With HSE06@PBE, we obtain for ordered Ge₀.₅Si₀.₅O₂(110) (C222₁) (10.2 Å film) a calculated direct band gap of 5.920 eV.
With r2SCAN, we obtain for ordered Mg₀.₂Cd₀.₈S₀.₂Te₀.₈(010) (Cm) (6.9 Å film) a calculated direct band gap of 2.127 eV.
As measured, bulk MgO (rock-salt, Fm-3m) has a band gap of 7.8 eV (approximate). Calculations on magnesium oxide(001) (Fm3̄m) (17.0 Å film) with HSE06@PBE yield a calculated direct band gap of 5.147 eV.
Measurements on bulk InSe (rhombohedral, R3m) find a smallest direct gap of 1.35 eV. With HSE06@PBE, we obtain for a 2D slab of gamma-indium monoselenide (R3m) (3 layers) a calculated direct band gap of 1.369 eV.
With r2SCAN, we obtain for ordered PbTe₀.₂₅S₀.₂₅Se₀.₅(110) (P4mm) (12.3 Å film) a calculated direct band gap of 0.985 eV.
As measured, bulk GaP (F-43m) has a smallest direct gap of 2.77 eV (E0 transition). Calculations on cubic gallium phosphide(110) (3.9 Å film) with HSE06@PBE yield a calculated direct band gap of 2.816 eV.
Calculations on the (11-20) surface of Cd2SeTe (R3m) (4.5 Å film) with vdW-DF yield a calculated direct band gap of 1.959 eV.
In experiments on CdI2 (P63mc), the smallest direct gap is 3.8 eV (at an unstated temperature, by optical reflectivity, on a single crystal). Calculations on a 2D slab of 2H-cadmium iodide (4 layers) with LDA yield a calculated direct band gap of 2.274 eV.
Calculations on a 2D slab of ordered MoS₁.₅Se₀.₅ (C2/m) (2 layers) with PBE+D3(BJ) yield a calculated direct band gap of 1.472 eV.
Calculations on BiSbSeTe₂ (R3m) with PBE0@PBE yield a calculated direct band gap of 0.500 eV.
With r²SCAN+rVV10, we obtain for ordered In₀.₂₅Ga₀.₅Al₀.₂₅Sb(112̄0) (R3m) (6.6 Å film) a calculated direct band gap of 0.593 eV.
With HSE06@PBE, we obtain for HCdOCl (P63mc) a calculated direct band gap of 3.915 eV.
When bulk SnO2 (P42/mnm) is measured, the band gap is 3.5 eV (approximate). With HSE06@PBE, we obtain for rutile tin dioxide(100) (4.8 Å film) a calculated direct band gap of 3.491 eV.
With LAK, we obtain for ZrSn₃Se₈ (P3̄m1) a calculated direct band gap of 0.734 eV.
Calculations on Rb2LiRhCl6 (P-3m1) with PBE0@PBE yield a calculated direct band gap of 4.149 eV.
In experiments on bulk CuInSe2 (tetragonal, I-42d), the band gap is 1.01 eV (direct). With PBE, we obtain for chalcopyrite copper indium diselenide(110) (I4̄2d) (4.2 Å film) a calculated direct band gap of 1.174 eV.
Calculations on ordered In₀.₂Ga₀.₂Al₀.₆As(112̄0) (R3m) (6.2 Å film) with HSE06 yield a calculated direct band gap of 1.048 eV.
Calculations on BiSbS3 (Cm) with PBE+D4 yield a calculated direct band gap of 0.937 eV.
Calculations on a 2D slab of ordered Hf₀.₇₅Ti₀.₂₅S₂ (P2/m) (2 layers) with rev-vdW-DF2 yield a calculated direct band gap of 0.534 eV.
Calculations on GST124 (R3m) with HSE06 yield a calculated direct band gap of 0.419 eV.
Calculations on B₂Te₅ (I4/m) with PBE yield a calculated direct band gap of 1.167 eV.
Calculations on a 2D slab of LiBiCl₂Br₂ (Cmmm) (1 layer) with PBE+D3(BJ) yield a calculated direct band gap of 3.281 eV.
In experiments on NaSbO3 (R-3), the band gap is 3.6 eV (ilmenite). Calculations on ilmenite sodium antimonate with optB88-vdW yield a calculated direct band gap of 3.090 eV.
Calculations on a (11-20) film of GaAlN2 (about 8 Å thick) with LDA yield a calculated direct band gap of 2.180 eV.